Calculated properties

[r²SCAN] 2H-Ge (remark: doubtful: the gap is so narrow that the bands may be crossed or inverted): theoretical band gap = 0.1 eV
[GW (G0W0 from HSE06)] LaSeS (Cm): theoretical band gap = 2.6 eV
[HSEsol] SrBiO₂Cl (P2₁/m): theoretical band gap = 4.7 eV [experiment: SrBiO2Cl (Cmcm): band gap = 3.5 eV (powder)]
[PBEsol+DMFT] Ti5Ga3 (I4/mcm), (101) surface, 4.4 Å film: theoretical band gap = 0.0 eV
[HSEsol] Fr4RbBr5 (Immm), (100) surface, 10.2 Å film: theoretical band gap = 4.6 eV
[HSE06] Cs₂LiSb (Cmcm), (010) surface, 21.8 Å thin film: theoretical band gap = 0.6 eV
[HSE06] FeCoPt₆Cu₈ (P-1): theoretical band gap = 0.0 eV
[HSE06] YIrSi₃ (I4mm), (100) surface, 6.2 Å thin film: theoretical band gap = 0.0 eV